crystal; symmetry; system; theory; average volume per atom [Å3/atom]; experiment
perovskite-type LaRh₃B; -; -; r²SCAN+rVV10; 15.4; volume 15.27 Å³/atom (diffraction)
tetragonal RbAgHgS₂; I4̄m2; -; DFT-LDA; 23.0; -
monoclinic ordered Cd₀.₂Hg₀.₈Se₀.₄Te₀.₆; C2/m; -; DFT (PBEsol); 25.5; -
triclinic Cd₂Hg₄Se₃S₃; P1; under biaxial strain of -1% in the (010) plane; Stillinger-Weber (force field); 26.1; -
B2 CoGa; Pm-3m; at 10 GPa; r2SCAN meta-GGA; 11.0; CoGa (Pm-3m) at ambient pressure: volume 11.98 Å³/atom (diffraction)
CaIn4As2; C2/m; -; DFT (PBEsol); 24.7; -
TiVO4; Pmc21; -0.75% biaxial strain in the (001) plane; SevenNet-0 (machine-learned potential); 16.8; -
trigonal BaZn₂As₂; P3̄m1; -; PET-OMAD-S (machine-learned potential); 23.5; BaZn2As2 (Pnma): volume 23.19 Å³/atom (diffraction)
cubic magnesium silicide; -; -; PET-OMat-S (machine-learned potential); 21.5; volume 21.22 Å³/atom (diffraction)
trigonal LaPtAlO₆; P312; under biaxial strain of -3% in the (101̄0) plane; BLYP; 13.3; -
trigonal VTi₂Si₂C₅; P3m1; under biaxial strain of +3% in the (112̄0) plane; DFT (PBEsol); 12.0; -
triclinic C₆H₁₂S₂; P1̄; -; r²SCAN+D3(BJ); 9.9; -
Hf3NbO8; P-4m2; -2.25% biaxial strain in the (001) plane; rev-vdW-DF2; 10.5; -
cubic TaW₂Cu; Fm3̄m; -; DFT (PBEsol); 15.3; -
trigonal Ir₂Ni; P3̄m1; under biaxial strain of +0.75% in the (112̄0) plane; MACE-MPA-0 (machine-learned potential); 13.6; -
tetragonal ordered Hf₀.₂Zr₀.₈N; I4/mmm; under biaxial strain of +1.5% in the (110) plane; DFT (PBEsol); 12.0; -